## ZrSeS$_{4}$ in No. 10
HSE06+D3(BJ) results
theoretical direct band gap: 1.535 eV
hole effective mass (harmonic mean over directions): 0.200 mₑ
polycrystalline shear modulus in the Voigt-Reuss-Hill approximation: 29.51 GPa
Young's modulus E in the Hill approximation: 72.24 GPa
Hill-averaged Poisson ratio: 0.224

## thallium indium oxide (TlInO$_{2}$) in No. 166
M06-HF results
theoretical direct band gap: 8.730 eV

## cadmium mercury zinc telluride (CdHgZn$_{2}$Te$_{4}$) in No. 160
rev-vdW-DF2 results
remark: doubtful: the gap is so narrow that the bands may be crossed or inverted
theoretical direct band gap: 0.096 eV

## ZnCdSSe in No. 25
HSE06 hybrid DFT results
theoretical direct band gap: 2.019 eV
measured: Cd0.5Zn0.5S0.5Se0.5 (wurtzite, P63mc): band gap = 2.43 eV (film, 300 K, optical transmission)

## magnesium zirconium nitride (MgZrN$_{2}$) in No. 166, biaxial ε$_{∥}$ = -1%, (0001) plane
AM05 results
theoretical direct band gap: 1.892 eV

## AtBr$_{3}$ in No. 36, in the unit cell of AtCl$_{3}$
TASK results
theoretical direct band gap: 1.197 eV

## Sc$_{2}$SSe$_{2}$ in No. 166
HSE06+D3 results
theoretical direct band gap: 2.806 eV

## In$_{3}$AgAs$_{2}$S$_{2}$ in No. 115, under 1.5 GPa
HSE06 hybrid DFT results
theoretical direct band gap: 0.740 eV

## wurtz-stannite Cu$_{2}$MgSiSe$_{4}$, uniaxial strain ε = -2.4% along [010]
HSE06 hybrid DFT results
theoretical direct band gap: 2.151 eV

## SnF4 in I-43m
RS-DDH results
theoretical direct band gap: 7.571 eV

## NaGeP in No. 156
M06-2X results
theoretical direct band gap: 4.484 eV

## gallium aluminum nitride (GaAl$_{3}$N$_{4}$) in No. 156, +1.5% [0001] uniaxial strain, lateral dimensions fixed
HSE06 hybrid DFT results
theoretical direct band gap: 4.528 eV
measured: Al0.75Ga0.25N (alloy, wurtzite, P63mc): band gap = 5.25 eV (film, 300 K, deep-UV photoluminescence)

## ScGeTe$_{3}$ in No. 162
ωB97X results
theoretical direct band gap: 5.380 eV

## K$_{2}$RbFrOBr$_{2}$ in No. 107, in the unit cell of FrRbK$_{2}$OI$_{2}$
SCAN+rVV10 results
theoretical direct band gap: 1.246 eV

## potassium lanthanum niobium oxide (KLa$_{2}$NbO$_{6}$) in No. 12, biaxial ε$_{∥}$ = -1.5%, (010) plane
GW (G₀W₀@HSE06) results
theoretical direct band gap: 5.905 eV

## double perovskite Ba2ScNbO6 in Fm-3m, at 4 GPa
PBE0 results
theoretical direct band gap: 5.014 eV

## strontium calcium gallium nitride (Sr$_{2}$CaGaN$_{3}$) in No. 123, shear strain of +5.4% between the [110] and [001] directions
r²SCAN0 results
theoretical direct band gap: 1.258 eV
strain-induced change in total energy: 4.984 meV/atom
shear stress: 1.624 GPa

## TiSiO$_{4}$ in No. 82, biaxial ε$_{∥}$ = +3%, (001) plane
HSE06 hybrid DFT results
theoretical direct band gap: 5.858 eV

## cadmium zinc sulfide (Cd$_{2}$Zn$_{5}$S$_{7}$) in No. 160
mBEEF results
theoretical direct band gap: 2.262 eV

## beryllium mercury zinc telluride (Be$_{2}$HgZnTe$_{4}$) in No. 156
B3PW91 results
theoretical direct band gap: 1.889 eV

## strontium bismuth tin oxide (SrBi$_{2}$SnO$_{6}$) in No. 146, under 4 GPa
DFT (PBEsol) results
theoretical direct band gap: 2.967 eV

## Mg$_{2}$NaKGe$_{4}$O$_{10}$F$_{2}$ in No. 12, in the unit cell of KNaMg$_{2}$Si$_{4}$O$_{10}$F$_{2}$
HSE06 hybrid DFT results
theoretical direct band gap: 5.709 eV

## ST12 Ge, shear strain of +2.25% between the [110] and [001] directions
HSE06 hybrid DFT results
theoretical direct band gap: 0.950 eV
strain-induced change in total energy: 1.836 meV/atom
shear stress: 1.261 GPa

## GeS$_{2}$ in No. 43
r2SCAN meta-GGA results
theoretical direct band gap: 2.893 eV

## Ga$_{3}$P$_{2}$As in No. 156
PBEsol+D3(BJ) results
theoretical direct band gap: 1.287 eV

## antiperovskite Mg$_{3}$NSb
TM results
theoretical direct band gap: 0.908 eV
measured: Mg3NSb (Pm-3m): smallest direct gap = 1.3 eV (film, 295 K, optical absorption onset)

## Al$_{2}$PAsO$_{8}$ in No. 65
HSE06 hybrid DFT results
theoretical direct band gap: 3.961 eV

## Hg3ZnTe4 in Amm2, at 1 GPa
HSE12 results
theoretical direct band gap: 0.705 eV

## Ba2Bi2O5 in Ima2
HSEsol+SOC results
theoretical direct band gap: 0.786 eV

## stannite SnZnCu$_{2}$S$_{4}$
HSE06 hybrid DFT results
theoretical direct band gap: 1.197 eV

## cubic Hf$_{3}$N$_{4}$, uniaxial strain ε = +3% along [110]
GW (G₀W₀@r²SCAN) results
theoretical direct band gap: 1.611 eV
measured: unstrained Hf3N4 (cubic Th3P4 type, I-43d): band gap = 1.8 eV (nearly direct; spectroscopy combined with theory, soft X-ray spectroscopy)

## Al$_{2}$In$_{5}$As$_{4}$P$_{3}$ in No. 160
HSE06 hybrid DFT results
theoretical direct band gap: 1.067 eV